PBEsol run on CuRhIrTi (Pmmm, No. 47) finished: calculated E_gap = 0.0 eV
GFN1-xTB (tight binding) run on CGe₂Si₅ (I-42m, No. 121), +1.5% [110]/[001] shear strain finished: calculated E_gap = 0.5 eV
HSE06 run on CdPb3S3Se (Pmmm) finished: calculated E_gap = 0.6 eV
TASK run on InSbS3 (C2/m) finished: calculated E_gap = 1.8 eV
HSE06 run on HfZr4 (Immm), +2% biaxial strain in the (010) plane finished: calculated E_gap = 0.0 eV
PBEsol+SOC run on NiCo₂ (P-3m1, No. 164) finished: calculated E_gap = 0.0 eV
GW (G0W0@r²SCAN) run on KMgBi (P4/nmm), at 4 GPa finished: calculated E_gap = 1.8 eV [measured: KMgBi (P4/nmm) at ambient pressure: band gap 0.02 eV (single crystal, 5.2 K, scanning tunnelling spectroscopy)]
r²SCANh run on Zn₂Be₃SeTe₄ (R3m, No. 160), -2.25% strain along [11-20], no Poisson relaxation finished: calculated E_gap = 2.2 eV
vdW-DF run on AgPdZr (P4/nmm, No. 129) finished: calculated E_gap = 0.0 eV
MN15-L run on LaBaTe₂ (P4/mmm, No. 123) finished: calculated E_gap = 0.0 eV
GW (G0W0@r²SCAN) run on K₄H₂ClBr (P2/m, No. 10), under 4 GPa finished: calculated E_gap = 7.0 eV
HSE06 run on AlB₂N₃ (Imm2, No. 44) finished: calculated E_gap = 4.4 eV
HISS run on Cd2SnSiAsSb3 (P1) finished: calculated E_gap = 0.9 eV
HSE06+D3(BJ) run on HgCd₅S₆ (P1, No. 1) finished: calculated E_gap = 2.0 eV
HSE06 run on PbAgKF₆ (P312, No. 149) finished: calculated E_gap = 3.3 eV
PBE0+SOC run on Ag2TiSe3 (Imm2) finished: calculated E_gap = 2.2 eV